Calculated properties

Q: What does GFN1-xTB (tight binding) give for GeSi13 (R3m)?
A: The theoretical maximum gap around the Fermi energy is 0.526 eV and the theoretical E_LUMO − E_HOMO is 0.526 eV.

Task: estimate the LDA result for In3La (Pm-3m) (remark: doubtful: it includes the strain energy of another functional's geometry).
Answer: heat of formation -0.55 eV/atom
As measured, In3La (Pm-3m) has a formation enthalpy of -209 kJ/mol (AuCu3 type, 298 K, calorimetry).

Task: estimate the MACE-MPA-0 (machine-learned potential) result for HfZrTiGeO8 (Pmmm).
Answer: heat of formation -2.99 eV/atom

Q: What does rVV10 give for a 2D slab of alpha-SnSe (Pnma) (1L) (remark: doubtful)?
A: The theoretical band gap is 0.98 eV.
Experiment gives SnSe (alpha phase monolayer, staggered black-phosphorus type, Pnma) a band gap of 2.12 eV (monolayer, film, 4.2 K, scanning tunneling spectroscopy).

Q: What does r2SCAN give for a (111) film of Cu (about 10 Å thick, with Ni for the outermost Cu) (remark: doubtful)?
A: The workfunction is 4.90 eV.

Q: What does HSEsol give for ilmenite NbNaO3?
A: The theoretical band gap is 5.58 eV.
In the lab, NbNaO3 (Pbcm) shows a band gap of 3.4 eV (approximate typical value).

Q: What does HSE06@PBE give for the ordered Si0.5Ge0.5(11-20) surface (P3m1) (7.9 Å layer with hydrogen surface passivation)?
A: The theoretical band gap is 1.82 eV.
Experimentally, Si0.5Ge0.5 (alloy, amorphous) has an optical gap of 1.43 eV (film, hydrogenated a-Si,Ge:H, about 50 at.% Ge, magnetron sputtered, Tauc plot).

Q: What does PBE+U give for the (100) surface of YVO4 (I41/amd) (10.7 Å film)?
A: The CBM depth below vacuum is 4.32 eV.

Q: What does r2SCAN give for the (010) surface of YNiC2 (Amm2) (9.0 Å film)?
A: The γ_surf is 2.28 J m⁻².

Task: estimate the PBEsol result for the (100) surface of WPt3 (I4/mmm) (9.8 Å film).
Answer: electronic DOS in a window of about ±0.2 eV centered on the Fermi energy 0.761 states/eV per atom

Task: estimate the r2SCAN result for the CaF2-type CoSi2(111) surface (6.2 Å thick).
Answer: workfunction 5.29 eV
Measurements on CoSi2 (Fm-3m) find a work function of 4.62 eV (polycrystal).

Q: What does PBEsol give for Ga2InScO6 (P-3m1)?
A: The volume is 11.2 Å3/atom.

Task: estimate the PBE result for P_C in Al2CS (R3m) (ε_biaxial = -2%, strain plane (0001) in the ordered-cell basis, doping level 1/7).
Answer: cell length a 3.386 Å, unit-cell edge length c 18.55 Å, doped-site bond distance d_avg, averaged over the 4 nearest neighbours 2.295 Å and atomic volume change ΔΩ/Ω0 0.899 %

Task: estimate the PBEsol result for the ordered PbS0.25Se0.75(110) surface (P4/mmm) (9.1 Å thick).
Answer: ionization potential (IP) 4.40 eV

Task: estimate the r²SCAN+D3(BJ) result for neutral V_Sb (site 5 of 5) in BiSb5Te9 (P1) (30-atom supercell, elemental reference states).
Answer: ΔEf 1.74 eV

Task: estimate the PBE result for TiZrHfN3 (Imm2).
Answer: cell length a 3.169 Å, b-axis length 4.478 Å, unit-cell edge length c 9.496 Å, ρ 8.864 g cm⁻³, avg. NN distance rNN 2.211 Å and shortest interatomic distance d_min 2.197 Å